DFT results

Boltzmann equation in PET-OMat, on a structure that the potential relaxed and DFT didn't gives terbium borate in R3̄c (temperature: 300) a wave-like tunneling fraction of κL at 300 K from the Boltzmann transport equation with a machine learning potential of 5.90 %, a Γ_4ph/Γ_total of heat-carrying modes (300 K, BTE, ML potential) of 6.4 %, a phonon mean free path at 50% cumulative lattice thermal conductivity at 300 K (BTE, machine-learning potential) of 14.7 nm, a κ_lat (a axis, 300 K, MLIP-BTE) of 4.78 W/mK, a lattice thermal conductivity along the b axis at 300 K from the Boltzmann transport equation with a machine-learning potential of 4.78 W/mK and a lattice thermal conductivity along the c axis at 300 K (BTE, MLIP) of 5.24 W/mK.
TASK predicts that AlTaC₂ in I4̄2d has a calculated Eg^dir − Eg (TASK) of 0.10 eV.
AMSET without the carriers' screening of phonons (r2SCAN's bands fitted to HSE06's, with spin-orbit coupling) predicts that MgSb₂ in I4₁22 (temperature: 300, bands: hse06, carriers: holes, doping: 19) has a hole mobility at 300 K (AMSET) of 224 cm2/V·s, an AMSET hole mobility along the second-best axis at 300 K of 229 cm2/V·s, a relative contribution of polar optical phonons to hole scattering in the pure crystal at 300 K of 94 %, an intrinsic hole–polar-phonon scattering rate at 300 K of 22.1 per ps, a μh (p = 10¹⁹ cm⁻³, 300 K, AMSET) of 147 cm2/V·s and an AMSET electrical conductivity at 300 K for a hole concentration of 10¹⁹ cm⁻³ of 235 S/cm.
r2SCAN meta-GGA predicts that Ca2PbZr3O9 in Pnma has a magnetic moment per atom of 0.0 μB per atom.
r2SCAN meta-GGA predicts that a (112)-oriented Os₂RuZr₆ surface in I4/mcm has a surface formation energy of 2.0 J/m².
r2SCAN+rVV10 predicts that zirconium(III) nitride in P6₃/mmc has a shear modulus of elasticity of 159 GPa and a Young modulus of 398 GPa. Measurements on ZrN (fcc, Fm-3m) find a Young's modulus of 510 GPa. Measurements on ZrN (rock salt, Fm-3m) find a shear modulus of 153 GPa (average shear modulus).
r2SCAN+rVV10 gives Bi₂BaOF₁₀ in P1 (no spin) an atomic volume of 15 Å^3/atom.
r2SCAN+rVV10 predicts that a (101)-oriented Sn₅P₁₂S₅ surface in P2₁ has a surface formation energy of 0.5 J/m².
r2SCAN meta-GGA gives ordered Sn₀.₂₅Ge₀.₇₅O₂ in Immm an atomic volume of 10 Å^3/atom.
G₀W₀@r2SCAN gives MgInS2 in Fd-3m a G0W0 band narrowing at the Fermi level (r2SCAN starting point) of -1 %, an occupied band width W_occ (G0W0 starting from r²SCAN) of 1.72 eV and a Z(EF) from r2SCAN-based G0W0 of 0.67.
r2SCAN meta-GGA gives the (10-12) surface of TiTa4MoAs6 in P-6m2 a surface formation energy of 1.8 J/m².
r2SCAN+rVV10 gives ZrIBr in Cm (temperature: 300) a lattice thermal conductivity κL in the c direction at 300 K from the phonon BTE with the r2SCAN functional of 10.70 W/mK.
Boltzmann equation in PET-MAD, on a structure that the potential relaxed and DFT didn't gives ordered Hg₀.₅Zn₀.₅GeP₂ in I4̄ (temperature: 300) a MLIP-BTE ⟨κ_lat⟩ at 300 K of 9.70 W/mK, a phonon thermal conductivity in the direction of highest conductivity at 300 K from Boltzmann transport calculations with an ML potential of 10.10 W/mK, a smallest principal value of the MLIP-based BTE lattice thermal conductivity tensor at 300 K of 8.91 W/mK, a max-to-min anisotropy ratio of the phonon thermal conductivity at 300 K from BTE calculations with a machine-learned force field of 1.13, an isotopically pure mean κL at 300 K (MLIP, BTE) of 10.08 W/mK and an average phonon linewidth-to-frequency ratio at 300 K from the Boltzmann transport equation with a machine-learned interatomic potential of 0.77 %.
r2SCAN meta-GGA predicts that BeScB₂ in P3̄m1 has a D_calc of 3.03 g/cm3, an energy relative to competing phases of 382 meV atom⁻¹, an E_coh of 5.35 eV atom⁻¹ and a DOS at EF of 0.31 per eV per atom.
r2SCAN meta-GGA gives a (101̄)-oriented Ag₂Zn₂ThSiO₁₂As₂ surface in C2/c (remark: perhaps lowered by a distortion) a surface formation energy of 0.6 J/m².
r2SCAN+U predicts that VNb₃O₅ in P1̄ has a shear modulus of elasticity of 62 GPa and a Young modulus of 155 GPa.
HSE06+D3 predicts that SnBaSeS₂ in Pnma has an atomic volume of 25 Å^3/atom.
r2SCAN meta-GGA predicts that the (100) surface of CaPdSi3 in I4mm has a vacuum work function of 4.0 eV.
r2SCAN meta-GGA gives InNi₂As in Pmmn (spin-orbit: if heavy) a 300 K resistivity of 8-nm-wide square nanowires from r2SCAN, corrected for spin-orbit interaction where applicable of 16.7 μΩ-cm.
r2SCAN meta-GGA predicts that CdZn₂C₃N₆ in F222 has a D_calc of 3.55 g/cm3, an energy relative to competing phases of 24 meV atom⁻¹ and an E_coh of 4.70 eV atom⁻¹.
Boltzmann equation in r2SCAN+rVV10 predicts that vanadium(II) sulfide in P6₃/mmc (temperature: 300) (remark: without scattering by spins) has an average κ_lat (r2SCAN+vdW, 300 K) of 25.4 W/mK, a smallest principal value of the lattice thermal conductivity tensor at 300 K from the Boltzmann transport equation with r²SCAN of 23.14 W/mK and a max/min LTC anisotropy at 300 K (DFT-r2SCAN + BTE) of 1.29.
a learned potential, harmonic, on a structure that the potential relaxed and DFT didn't gives aluminium nitride in Pbam a lowest Γ-point optical phonon frequency from a machine-learned potential (negative if imaginary) of 90 cm^-1, a highest Γ-point phonon frequency without LO-TO splitting (machine-learning potential) of 935 cm^-1, a MLIP-predicted frequency of the softest cell-doubling mode (negative for an unstable mode) of 47 cm^-1, a largest imaginary phonon frequency from a machine-learning potential (given as negative, 0 if none) of 0 cm^-1, an upper limit of the phonon spectrum predicted by an ML potential of 984 cm^-1 and an average phonon frequency from a machine-learning interatomic potential of 536 cm^-1. When AlN (F-43m) is measured, the highest zone-centre phonon is 646 cm⁻¹ (film, infrared spectroscopic ellipsometry).
r2SCAN+U gives CuYO₂ in P6₃/mmc a κph,a (300 K, r2SCAN+U BTE) of 17.48 W/mK, a r2SCAN+U phonon thermal conductivity in the b direction at 300 K from the Boltzmann transport equation of 17.48 W/mK, a r²SCAN+U Boltzmann transport lattice thermal conductivity κ_lat along [001] at 300 K of 27.94 W/mK, a largest principal value of the r2SCAN+U BTE lattice thermal conductivity tensor at 300 K of 27.94 W/mK, a thermal-conductivity-weighted median phonon mean free path Λ50 at 300 K (Boltzmann transport, r2SCAN with Hubbard U) of 174.4 nm and an average lattice thermal conductivity of the isotopically pure crystal at 300 K (BTE, r2SCAN+U) of 21.33 W/mK.
r2SCAN+rVV10 with the gap of HSE06, with independent particles gives RuTeSe in P2₁3 a film extinction coefficient at 365 nm of 2.41 and a film n at 365 nm of 4.62.
HSE06 hybrid DFT gives PbGeTe₂ in R3m a calculated E_gap of 1.1 eV.
PBEsol, with the gap widened to HSE06's gives Sn₂CdBeP₄ in I4̄ an ε∞ (scissor-corrected to the HSE06 gap) of 10.1 and a static permittivity εs (HSE06-corrected band gap) of 12.4.
DFT (PBEsol) predicts that HfMg₂B₆ in Cmmm has a compression modulus of 187 GPa.
r2SCAN meta-GGA gives Fe₁₁Ta₉Sb₁₀ in P4̄m2 a D_calc of 11.17 g/cm3, an energy relative to competing phases of 34 meV atom⁻¹, an E_coh of 5.08 eV atom⁻¹ and a DOS at EF of 0.06 per eV per atom.
HSE06 hybrid DFT gives SnTi₂SrO₆ in R3m a calculated minimum vertical gap between the valence and conduction bands of 2.75 eV.
r2SCAN+rVV10 predicts that Ta₂Au₃Cu₃Te₈ in R3m (temperature: 300) has a LTC in the direction of easiest heat flow at 300 K from the phonon Boltzmann equation at the r2SCAN level of 2.02 W/mK, a direction-averaged phonon thermal conductivity of the isotopically pure crystal at 300 K from the Boltzmann transport equation with r2SCAN of 1.98 W/mK, a 4ph scattering rate Γ_4ph normalised by the total rate for heat-carrying modes at 300 K (BTE with r2SCAN force constants) of 11.9 %, a phonon mean free path at 50% cumulative lattice thermal conductivity at 300 K (BTE, r2SCAN) of 119.4 nm, a κ_lat along the a axis at 300 K from the phonon Boltzmann equation in r2SCAN of 1.95 W/mK and a b-axis κl at T = 300 K obtained by solving the BTE with the r²SCAN functional of 1.95 W/mK.
HSE06 hybrid DFT predicts that ordered HgGe₀.₅Si₀.₅P₂ in I4̄ has a calculated E_gap of 1.4 eV.
AMSET without the carriers' screening of phonons (r2SCAN's bands fitted to HSE06's, with spin-orbit coupling) gives Ga₆LiSi in Cmce (temperature: 900, bands: hse06, carriers: holes, doping: 19) an AMSET-predicted Seebeck coefficient α at nh = 10¹⁹ cm⁻³ and T = 900 K of 434 μV K⁻¹, a maximum p-type power factor at 900 K from AMSET of 34.8 μW/(cm K²), a peak thermoelectric power factor (PF) for holes along the most favorable axis calculated with AMSET at 900 K of 51.9 μW/(cm K²), a thermoelectric power factor (PF) anisotropy ratio, best/worst axis, with hole doping optimized for the best axis (AMSET, T = 900 K) of 7.1 and a maximum p-type thermoelectric figure of merit at 900 K (assumed κL) of 1.50.